| compound | symmetry | functional | average volume per atom [Å^3/atom] | experimental value |
|---|---|---|---|---|
| CrMoO4 | Cmmm, No. 65 | hybrid DFT (HSE06) | 10.3 | - |
| Ca2CrRuO6 | R-3 | DFT (r2SCAN) | 11.0 | - |
| 2H-WS2 | P63/mmc | rev-vdW-DF2 | 18.0 | volume = 17.68 Å³/atom (diffraction) |
| strontianite (SrCO3) | Pnma | DFT (PBE) | 13.4 | volume = 12.95 Å³/atom (diffraction) |
| Cu2MoO4 | I41/amd, No. 141 | DFT (PBE) | 15.9 | - |
| CsFeBr4 | P-1 | r2SCAN+rVV10 | 34.5 | CsFeBr4 (Pnma): volume = 36.72 Å³/atom (299 K, diffraction) |
| MnPtBe4 | F-43m, No. 216 | DFT (r2SCAN) | 9.8 | - |
| SnBr2 | P42/mnm | r2SCAN+rVV10 | 35.8 | - |